Simulation summary

compound  space group  case  lab value  theory  remark  result
BaAg2In2  Cmme  Cs substituting for Ba, 1 in 6  -  optPBE-vdW  -  DOS near EF (about ±0.4 eV) 0.602 states/eV per atom
PtSSe  Cm  nanosheet, thickness 1 layer  -  r2SCAN+D3(BJ)  -  cleavage energy 0.42 J m⁻²
PScSeZr  R3m  neutral antisite P on the Se sublattice (P(Se)), 52 atoms/cell  -  r2SCAN+D3(BJ)  -  DOS near EF (about ±0.4 eV) 0.315 states/eV per atom
germanium monoselenide  -  nanosheet  -  DFT (r2SCAN)  -  cell length a 3.633 Å; distance between the outermost atomic planes 1.425 Å
BGaMo2  P6_3/mmc  -  -  DFT (r2SCAN)  -  ΔHf -0.26 eV per atom
Pb5SSe3Te  I4mm  (100) surface, 8.7 Å film  -  DFT (PBEsol)  -  CBM depth below vacuum 3.84 eV
(101)-oriented scheelite-type lutetium vanadate surface  -  film thickness 4.5 Å  -  DFT (PBEsol)  -  specific surface energy 0.72 J m⁻²
Cd2S3SeZn2  Amm2  P on the S site (P(S)) (site 2 of 2), 1 in every 12 substituted  -  BEEF-vdW  doubtful: it includes the strain energy of another functional's geometry  substitutional energy 2.32 eV
Cu4In3AlSe8  P1  Hg substituting for In (site 1 of 3), 1 in 6  -  hybrid DFT (HSE06)  -  substitutional energy 1.70 eV
(010)-oriented Al4As2GaSb3 surface  Cm  film thickness 6.3 Å  -  hybrid DFT (HSE06)  -  computed direct band gap 0.914 eV
Zr2Rh2In  P4/mbm  -  -  hybrid DFT (HSE06)  -  computed E_gap 0.00 eV
MoPd2  Cmcm  (100) surface, 8.2 Å film  -  vdW-DF3-opt1  -  DOS near EF (about ±0.2 eV) 1.284 states/eV per atom
AgC2Na  P4/mmm  neutral antisite Ag on the Na sublattice (Ag(Na)), 32 atoms/cell  -  DFT (r2SCAN)  -  average nearest-neighbor outward relaxation at the defect site -0.048 Å; displacement d_max of the most displaced host atom 0.050 Å
(101)-oriented yttrium tetraboride surface  P4/mbm  film thickness 6.9 Å  YB4 (phase not stated): work function 3.45 eV (1890 K, effective work function, approximate, thermionic emission)  DFT (PBEsol)  -  vacuum work function 4.23 eV
MgCu2  P63/mmc  -  MgCu2 (Fd-3m): formation enthalpy -33.55 kJ/mol (calorimetry)  PET-OMat-S (machine-learned potential)  -  ΔHf -0.14 eV per atom
La3N3Ni2P2  I4/mmm  -  -  DFT (PBEsol)  -  lowest optical phonon frequency at Γ (imaginary shown as negative) 89.79 cm^-1